Q: What does HSE06 give for rhombohedral In$_4$B$_3$N$_6$P (space group R3m, No. 160)?
A: The computed minimum direct band gap is 0.410 eV.

Task: estimate the mBJ result for La$_2$Zr$_2$O$_7$ pyrochlore.
Answer: computed minimum direct band gap 4.786 eV

Task: estimate the LDA result for CdZn5Se4Te2 (space group P31m).
Answer: computed minimum direct band gap 0.836 eV

Q: What does r²SCAN give for MgHfN2 (space group P3m1) (-1.5% biaxial strain in the (11-20) plane, other dimensions held)?
A: The computed minimum direct band gap is 3.696 eV.

Task: estimate the PBEsol0 result for rhombohedral In$_2$Al$_5$Sb$_6$As (space group R3m, No. 160) (biaxial ε$_∥$ = -4.5%, (0001) plane).
Answer: computed minimum direct band gap 1.318 eV

Q: What does LDA give for Ba2In2O5 (space group P21/c)?
A: The computed minimum direct band gap is 1.876 eV.
In experiments on Ba2In2O5 (Ima2), the optical gap is 2.94 eV (at an unstated temperature, by diffuse reflectance spectroscopy, on a polycrystal).

Task: estimate the r2SCAN0 result for monoclinic Bi$_4$In$_4$Se$_8$TeS$_3$ (space group Pm, No. 6).
Answer: computed minimum direct band gap 1.692 eV

Task: estimate the PBEsol0 result for cubic Zr$_4$Rh$_4$SbAs$_3$ (space group P$\bar{4}$3m, No. 215) (under uniaxial strain of -2.25% in the [001] direction).
Answer: computed minimum direct band gap 2.296 eV

Task: estimate the evGW@r2SCAN result for tetragonal Na$_2$La$_2$SbCl$_5$ (space group I4/mmm, No. 139).
Answer: computed minimum direct band gap 0.613 eV

Task: estimate the mTASK result for orthorhombic ThTeF$_2$ (space group Pmmn, No. 59).
Answer: computed minimum direct band gap 2.068 eV

Task: estimate the HSE06+D3(BJ) result for triclinic C$_{20}$H$_{17}$N$_3$O$_3$ (space group P1, No. 1) (under 1.5 GPa pressure) (remark: doubtful: the cell isn't fully relaxed).
Answer: computed minimum direct band gap 4.223 eV

Q: What does HSE06 give for rhombohedral CsNa$_2$Bi (space group R$\bar{3}$m, No. 166)?
A: The computed minimum direct band gap is 0.385 eV and the m$_h$* (harmonic average over directions) is 0.150 m0.